Calculations on Pb2SeTe (I41/amd) with r2SCAN yield a volume of 32.3 Å³/atom.

With PET-OMat-S (machine-learned potential), we obtain for ordered MgSe0.5Te0.5 (R3m) a volume of 30.6 Å³/atom.

With HSE06+D3, we obtain for ordered Al0.5Ga0.5GeS3 (P312) a volume of 20.7 Å³/atom.

Calculations on VCrRuGa (F-43m) with PBEsol (remark: doubtful) yield a volume of 13.1 Å³/atom.

With r2SCAN, we obtain for Ga3As2Sb (Cmc21) a volume of 24.7 Å³/atom.

With PBEsol+D3, we obtain for CsLiCdTe2 (I-4m2) a volume of 31.9 Å³/atom.

With r2SCAN, we obtain for AuCu2 (I41/amd) a volume of 13.6 Å³/atom.

With r2SCAN, we obtain for ordered Cd0.6Zn0.4Te (I-4m2) a volume of 32.5 Å³/atom.

With HISS, we obtain for ZnCdSb2Te4Cl2 (C2/m) a volume of 30.7 Å³/atom.

With rigid-ion Morse (force field), we obtain for Ba3ScAlO6 (Cmcm) a volume of 15.7 Å³/atom.

Calculations on HfZrCSb (P-3m1) with r2SCAN yield a volume of 17.7 Å³/atom.

In the lab, Ba2PdO3 (Immm) shows a volume of 17.39 Å³/atom (diffraction). With MACE-MPA-0 (machine-learned potential), we obtain for Ba2PdO3 (Immm) a volume of 18.2 Å³/atom.